In the lab, Pb3U (Pm-3m) shows a band gap of 0 eV (a metal, no gap). When AuCu3-type Pb3U (Pm-3m, #221) is calculated with hybrid DFT (HSE06) (remark: not the ground state), the theoretical band gap is 0.0 eV. When the (110) surface of InSrP (P4/nmm, #129) (9.1 Å film) is calculated with TASK, the theoretical band gap is 0.0 eV. When ZrTi2Te6 (P-31m) is calculated with hybrid DFT (HSE06), the theoretical band gap is 0.0 eV. We ran DFT (r2SCAN) on Ni2Ru2Mo (I4mm, #107) and found that its theoretical band gap is 0.0 eV.